DFT results

With hybrid DFT (HSE06), we obtain for HfZrTi2Nb2N6 (Amm2) a density of states within about 0.4 eV of the Fermi energy of 0.323 states/eV per atom.
With vdW-DF2, we obtain for Ni3CoScMg (R3m) a density of states within about 0.4 eV of the Fermi energy of 1.000 states/eV per atom, a spin polarization near the Fermi level of -39.42 % and a maximum spin magnetic moment on a single atom of 0.965 Bohr magnetons.
With mBEEF, we obtain for BiCd2Ag3O6 (C2/m) a density of states within about 0.4 eV of the Fermi energy of 0.200 states/eV per atom.
With HSE03, we obtain for IrCo2AlGa2 (I4mm) a density of states within about 0.4 eV of the Fermi energy of 0.317 states/eV per atom, a spin polarization near the Fermi level of -33.53 % and a maximum spin magnetic moment on a single atom of 1.333 Bohr magnetons.
Calculations on Ag4Zr (I4/m) with r2SCAN+SOC yield a density of states within about 0.4 eV of the Fermi energy of 0.449 states/eV per atom.
Calculations on NiVBaSb2 (I-4m2) with vdW-DF yield a density of states within about 0.4 eV of the Fermi energy of 0.690 states/eV per atom, a spin polarization near the Fermi level of 31.74 % and a maximum spin magnetic moment on a single atom of 1.816 Bohr magnetons.
With DFT (PBEsol), we obtain for Ta2TiZrGe2 (I4mm) a density of states within about 0.4 eV of the Fermi energy of 0.566 states/eV per atom and a frequency of the highest optical mode at Γ in the computed cell of 269.6 1/cm.
With DFT (LDA), we obtain for Pt2B (I4/mcm) (in the Co2B lattice) a density of states within about 0.4 eV of the Fermi energy of 0.336 states/eV per atom.
Experimentally, unstrained Au4Cr (Au4X structure, I4/m) has an ordered moment of 3.2 μB (for Cr, literature magnetic measurement). Calculations on Au4Cr (C2/m) ((001) plane strained biaxially by +1.5%) with PBEsol+SOC yield a density of states within about 0.4 eV of the Fermi energy of 0.495 states/eV per atom, a maximum spin magnetic moment on a single atom of 3.438 Bohr magnetons and a maximum absolute m_orb over all atomic sites of 0.026 Bohr magnetons.
Calculations on TiNi2Si2 (Fmmm) with HISS yield a density of states within about 0.4 eV of the Fermi energy of 0.440 states/eV per atom and a frequency of the highest optical mode at Γ in the computed cell of 572.0 1/cm.
Calculations on Rh2MnSc (P4/mmm) with HSE12s yield a density of states within about 0.4 eV of the Fermi energy of 0.285 states/eV per atom, a spin polarization near the Fermi level of -26.79 % and a maximum spin magnetic moment on a single atom of 4.439 Bohr magnetons.
Calculations on AlW2C (Cm) with DFT (r2SCAN) yield a density of states within about 0.4 eV of the Fermi energy of 0.589 states/eV per atom and a frequency of the highest optical mode at Γ in the computed cell of 713.8 1/cm.
Calculations on Ni4Nb4SiGe3 (I4mm) (+1.5% uniaxial strain parallel to [110]) with hybrid DFT (HSE06) yield a density of states within about 0.4 eV of the Fermi energy of 0.566 states/eV per atom, an energy relative to the unstrained structure of 1.631 meV/atom and a σ (uniaxial, tension positive) of 2.477 GPa.
Calculations on Hf3ZrGe4Sb4 (I4mm) with DFT (PBEsol) yield a density of states within about 0.4 eV of the Fermi energy of 0.340 states/eV per atom.
With DFT (r2SCAN), we obtain for RhRu3Mo2Si2 (I4mm) a density of states within about 0.4 eV of the Fermi energy of 0.451 states/eV per atom and a frequency of the highest optical mode at Γ in the computed cell of 374.6 1/cm.
Calculations on Sc2NbSiO7 (Cm) with AM05+U (remark: doubtful: a missing or small moment may come from starting with too little spin, or none) yield a density of states within about 0.4 eV of the Fermi energy of 0.382 states/eV per atom.
With TM, we obtain for Ge3Pb11 (R3m) a density of states within about 0.4 eV of the Fermi energy of 0.304 states/eV per atom.
With DFT (PBEsol), we obtain for titanium trialuminide (TiAl3) (Fmmm) a density of states within about 0.4 eV of the Fermi energy of 0.461 states/eV per atom.
Calculations on Mo3CP2 (R32) with DFT (r2SCAN) yield a density of states within about 0.4 eV of the Fermi energy of 0.424 states/eV per atom, an isotropic shear modulus μ (Hill approximation) of 144.3 GPa, a Young's modulus (Voigt–Reuss–Hill average) of 365.1 GPa, a frequency of the highest optical mode at Γ in the computed cell of 474.1 1/cm, a mixing energy relative to MoP and MoC in the P-6m2 structure of 185.1 meV/atom and an isotropic Poisson ratio (VRH) of 0.265.
With hybrid DFT (HSE06), we obtain for Sn3Cd5Se8 (R-3m) ((0001) plane strained biaxially by -1.5%) a density of states within about 0.4 eV of the Fermi energy of 0.120 states/eV per atom, an energy relative to the unstrained structure of 3.385 meV/atom and a mean in-plane stress σ_∥ (positive = tensile) of -1.486 GPa.
With DFT (r2SCAN), we obtain for MoMgSe4 (C2/c) a density of states within about 0.4 eV of the Fermi energy of 0.335 states/eV per atom.
Calculations on Co9TiTa2 (P-3m1) ((0001)-plane biaxial strain: +3%, cell clamped out of plane) with DFT (LDA) yield a density of states within about 0.4 eV of the Fermi energy of 1.394 states/eV per atom.
With BEEF-vdW, we obtain for Cr2Mo6Ti3Zr (R3m) a density of states within about 0.4 eV of the Fermi energy of 0.749 states/eV per atom.
With WC, we obtain for VTaO4 (I41md) a density of states within about 0.4 eV of the Fermi energy of 0.383 states/eV per atom, a spin polarization near the Fermi level of 99.02 % and a maximum spin magnetic moment on a single atom of 1.646 Bohr magnetons.